Computed values

Within RPBE, orthorhombic BPC2 (110) (P222_1, No. 17) (14.3 Å film) is found to have an electron affinity of 4.52 eV.
Within DFT-LDA, In incorporated on the Ge sublattice (InGe) (site 2 of 2) in a sheet of GeAsSe (1 in 8) is found to have an electron affinity of 5.75 eV.
A (10-10) thin film of CdTe (about 12 Å thick, with S for the outermost Te) was studied in revTPSS, where its electron affinity equals 4.23 eV.
The (100) surface of Zn5S2Se2Te (Imm2) (6.0 Å film) was studied in GGA-PBEsol, where its electron affinity equals 3.76 eV.
Within GGA-PBE, the (001) surface of argutite (GeO2) (4.4 Å film) is found to have an electron affinity of 6.42 eV.
A sheet of Ga2SeS was studied in GGA-PBE, where its electron affinity equals 3.74 eV.
WZ AlAs (10-10) (10.5 Å film) was studied in PBE+D3(BJ)+SOC, where its electron affinity equals 3.76 eV. Experimentally, AlAs (zincblende, F-43m) has an electron affinity of 3.5 eV (298 K).
The (100) surface of InAl2SbAs2 (Imm2) (4.2 Å film) was studied in GGA-PBEsol, where its electron affinity equals 3.77 eV.
α-GeTe (11-20) (8.4 Å film) was studied in GGA-PBEsol, where its electron affinity equals 3.97 eV. In experiments on GeTe (R3m), the electron affinity is 4.2 eV (2e+20 carriers per cm³, from Al-Al2O3-GeTe junction, tunnelling).
wurtzite CdO (10-10) (6.2 Å film) was studied in r2SCAN meta-GGA, where its electron affinity equals 5.12 eV.
The (100) surface of SrZrO3 (Pnma) (8.7 Å film) was studied in WC, where its electron affinity equals 2.30 eV.
Within HSE06 hybrid DFT, a 2D form of orthorhombic SnSe (Pnma, No. 62) (4 layers) (remark: doubtful: the step to a band edge, which was taken from another method's bands, may not hold here) is found to have an electron affinity of 3.45 eV. In experiments on SnSe (orthorhombic (GeS-type, Pnma)), the electron affinity is 4.03 eV ((100) face, photoemission plus optical absorption).
A (100) thin film of HfO2 (about 7 Å thick) was studied in PW91, where its electron affinity equals 1.97 eV.
Within GGA-PBEsol, chalcopyrite AgInTe2 (110) (4.6 Å film) is found to have an electron affinity of 3.96 eV.
monoclinic ZrTiS4 (010) (P2_1/m, No. 11) (3.7 Å film) was studied in GGA-PBEsol, where its electron affinity equals 4.80 eV.
A (110) film of InN (about 11 Å thick, with Ga for the outermost In) was studied in PBE0@PBE, where its electron affinity equals 5.15 eV.